TiAg2Cs2S4 (space group C222) by PBEsol => average electronic part of the relative permittivity 5.194, static refractive index n(0) averaged over directions 2.279
TiNi martensite, uniaxially strained by +1% along [100] by r²SCAN => average DOS within approximately ±0.2 eV of the Fermi level 0.526 states/eV per atom, Fermi velocity averaged over the Fermi surface 2.706 10⁵ m/s, ΔE vs. the undeformed cell 0.671 meV atom⁻¹, σ_uniaxial (tensile > 0) 1.248 GPa
InB3N4 (space group P-4m2) by PET-OMat-S (machine-learned potential) (remark: without LO-TO splitting) => ω_max(Γ) 1084 cm^-1
Ga4PAs2Sb (space group R3m) by HISS+SOC => CBM effective mass 0.10 m_e
Li2AlO2F (space group P-3m1) by r²SCAN => calculated energy gap 7.91 eV
AlIn2PSb2 (space group Cm), pressure: 4 GPa by HSE06 => lowest optical phonon frequency at Γ (imaginary shown as negative) 47.42 cm^-1
Hg2CdMg3S6 (space group C2/m) by PBEsol+D3(BJ) => calculated energy gap 1.50 eV
TaAgCl6 (space group R-3) by PBEsol => CBM effective mass 1.28 m_e
Au3Ca2Si (space group Pmm2) by PET-OMAD-S (machine-learned potential) => cell volume per atom 21.0 Å^3/atom
InNaK2I4 (space group P2/m) by r²SCAN => cell volume per atom 41.7 Å^3/atom
GeHfO4 (space group C2221) by PBEsol => cell volume per atom 25.2 Å^3/atom [observed: GeHfO4 (I41/a): volume 10.34 Å³/atom (diffraction)]
Cs6OTe2 (space group P-3m1) by r²SCAN+D3(BJ) => CBM effective mass 0.40 m_e
Mg2Eu2SiGe (space group Pmc21) by MACE-MPA-0 (machine-learned potential) => lowest optical phonon frequency at Γ (imaginary shown as negative) 65.36 cm^-1
Ba3SiO (space group Imma), at 3 GPa by HSE06 => calculated lowest direct bandgap 0.291 eV
BiMg2AsO6 (space group Cmcm) by r²SCAN+D3(BJ) => calculated energy gap 4.08 eV
AgAuTa (space group P4/nmm) by r²SCAN-L => average DOS within approximately ±0.2 eV of the Fermi level 0.419 states/eV per atom
PtNi5Cr2 (space group I4/mmm) by r²SCAN => density 10.45 g/cm^3, mean nearest-neighbour (NN) spacing 2.546 Å, cell length a 5.137 Å, unit cell dimension c 7.135 Å, mean nearest-neighbour (NN) distance of platinum for a coordination number of 12 2.553 Å, mean nearest-neighbour (NN) distance of nickel for a coordination number of 12 2.553 Å
CoW2Mo (space group Ama2) by r²SCAN+rVV10 => calculated energy gap 0.00 eV
Sc3ZnO (space group Pm-3m) by SevenNet-l3i5 (machine-learned potential) => VRH shear modulus G 36.94 GPa, VRH Young's modulus 96.98 GPa, elastic constant C11 137.4 GPa, elastic constant C12 60.70 GPa, elastic constant C44 36.04 GPa, VRH Poisson's ratio 0.313
Al2Tl2TeSe3 (space group P3m1) by HSEsol (remark: without LO-TO splitting) => ω_max(Γ) 361 cm^-1
Ga2Zn2Y (space group I4/mmm) by LDA (remark: without LO-TO splitting) => ω_max(Γ) 296 cm^-1
Cu3Au-type Pt3Mn, (111)-plane biaxial strain: -1% by r²SCAN => average DOS within approximately ±0.2 eV of the Fermi level 0.689 states/eV per atom, Fermi velocity averaged over the Fermi surface 4.823 10⁵ m/s, spin polarization near E_F 21.46 %, largest on-site spin moment 4.109 Bohr magnetons, ΔE vs. the undeformed cell 4.128 meV atom⁻¹, avg. in-plane stress (+ = tension) -4.552 GPa [observed: unstrained Pt3Mn (Pm-3m): ordered moment 3.6 μB (for Mn, 77 K, neutron diffraction with magnetization)]
LaGeN2F (space group Cmcm) by HSE06 => directionally averaged hole effective mass (harmonic mean) 0.809 m_e
AlNi2Pd (space group P4/mmm), uniaxially strained by -0.5% along [001] by PBEsol => lowest optical phonon frequency at Γ (imaginary shown as negative) 154.6 cm^-1